tetragonal Ge5 Mg4 Pt5 Zn1 (space group I-4m2, tetragonal) | DFT-r2SCAN | net moment: 0.0 μB/atom
Zn4Si4Sb3As5 (space group P1) | DFT-r2SCAN | density: 4.90 g/cm³ | energy above competing phases: 41 meV/atom | cohesive energy: 3.07 eV/atom
hexagonal Sn1 Tl3 Zr5 (space group P6_3/mcm, hexagonal) | DFT-PBEsol | mean linear thermal expansion at 300 K in the full quasi-harmonic approximation by PBEsol: 12.3 10⁻⁶/K | share of the other modes' expansion at 300 K that stiffening modes cancel, by PBEsol: 0.0 %
tetragonal Cd1 Li2 Mg1 Sb2 (space group P-4m2, tetragonal) | DFT-HSE06 | theoretical least direct gap: 1.59 eV | density: 4.44 g/cm³ | energy above competing phases: 2 meV/atom
tetragonal Ba1 Bi2 Li2 (space group P4/nmm, tetragonal) | r2SCAN+rVV10, for the best-conducting or the mean polarisation | energy of the lowest plasmon for the best-conducting or the mean polarisation: 2.00 eV
monoclinic O17 P8 (space group Pm, monoclinic) | DFT-r2SCAN | density: 2.59 g/cm³ | energy above competing phases: 71 meV/atom | cohesive energy: 4.96 eV/atom
monoclinic C3 Sc1 Tb1 W2 (space group Cm, monoclinic) | DFT-PBEsol | mean linear thermal expansion at 300 K in the full quasi-harmonic approximation by PBEsol: 5.2 10⁻⁶/K | share of the other modes' expansion at 300 K that stiffening modes cancel, by PBEsol: 0.0 % | absolute value of the mean linear thermal expansion at 300 K by PBEsol: 5.1 10⁻⁶/K
monoclinic Cs2 Ge2 Se5 (space group C2/c, monoclinic) | r2SCAN+rVV10 with independent particles and HSE06's gap, at long wavelengths | long-wave birefringence by independent particles: 0.032 | long-wave refractive index by independent particles: 2.21
triclinic F4 I1 O2 Sb1 (space group P-1, triclinic) | r2SCAN+D4 | energy of formation: -1.6 eV/atom
CdInAlTe4 (space group I-4) | r2SCAN+rVV10 | volume: 34 Å³/atom
tetragonal I1 Na1 Tl1 (space group P4/nmm, tetragonal) | r2SCAN+rVV10 | net moment: 0.0 μB/atom
rhombohedral Cs4 F12 Ga2 K1 Li1 (space group R-3m, rhombohedral) | DFT-r2SCAN | density: 4.47 g/cm³ | energy above competing phases: -6 meV/atom | cohesive energy: 4.16 eV/atom
trigonal In2 Sc3 Se4 (space group P-3m1, trigonal) | r2SCAN+rVV10 | net moment: 0.0 μB/atom
Na2SnO3 (space group C2/m) | DFT-r2SCAN | density: 4.90 g/cm³ | cohesive energy: 4.25 eV/atom
orthorhombic Au1 Ga1 Na1 (space group Imm2, orthorhombic) | DFT-r2SCAN | net moment: 0.0 μB/atom
rock-salt cobaltous oxide | DFT-HSE06 | theoretical band gap: 3.5 eV
Na2RuONBr5 (space group Pmn21) | DFT-HSE06 | theoretical least direct gap: 3.14 eV
orthorhombic Pb1 Pt1 Sr1 (space group Pnma, orthorhombic) | anisotropic Eliashberg theory in r2SCAN | superconducting temperature by anisotropic Eliashberg theory in r2SCAN: 0.1 K
trigonal S1 Sb2 Tl2 (space group P31m, trigonal) | DFT-HSE06 | theoretical band gap: 0.3 eV
ScTaS4 (space group I-4) | DFT-r2SCAN (remark: without LO-TO splitting) | top optical phonon: 444 cm-1
hexagonal Hg1 La2 O6 Th1 (space group P6_3/mmc, hexagonal) | DFT-r2SCAN | theoretical least direct gap: 2.93 eV
gamma-TeO2 (space group P212121) | r2SCAN, static, by perturbation theory | powder-averaged static d: 0.58 pm/V | largest static d for like polarisations: 0.79 pm/V
γ′-Fe3PtN, double counting: fixed, kelvin: 600 | PBEsol+DMFT at 600 K with a fixed double counting | magnetic ions' share of the states at the poorer edge of the gap by DMFT, taken as 0 if there is no gap or a wide band sets it: 0.0 %
rhombohedral I1 La2 S1 (space group R-3m, rhombohedral) | DFT-PBEsol | logarithmic mean energy of the phonons that couple: 10.4 meV | London penetration depth without defects: 61 nm | coherence length without defects: 454 nm | spread of the superconducting gap over the Fermi surface: 57 % | product of λ and the phonons' mean square energy: 103 meV²
cubic In1 Ru1 Y2 (space group Fm-3m, cubic) | DFT-r2SCAN | energy of formation: -0.4 eV/atom
Li2GeWO6 (space group R3) | DFT-r2SCAN | theoretical least direct gap: 3.75 eV
CaTeBrF (space group P4/nmm) | r2SCAN+rVV10 | volume: 24 Å³/atom
hexagonal K2 Ni1 P1 (space group P-6m2, hexagonal) | r2SCAN+rVV10 | highest plasma frequency: 5.92 eV | ratio of the highest to the middle plasma frequency: 8.9
monoclinic HfTiO4 (hafnium titanate) (space group P2/c, monoclinic) | DFT-r2SCAN | bulk modulus: 166 GPa; vs experimental value: HfTiO4 (columbite-type (alpha-PbO2), disordered cations, Pbcn): bulk modulus = 147 GPa (ceramic, 300 K, high-pressure x-ray diffraction)
B20 PdAl | DFT-r2SCAN | mean ε2 of the transitions between bands from 800 to 2500 nm: 32.7 | mean absorption of a small sphere in water from 700 to 1350 nm: 5.0 μm² per μm³ | mean absorption of a small sphere in water from 400 to 700 nm: 16.2 μm² per μm³
KGaH3 (space group P-1) | r2SCAN+rVV10 | net moment: 0.0 μB/atom
K3CuI4 (space group I-43m) | r2SCAN+rVV10 | net moment: 0.0 μB/atom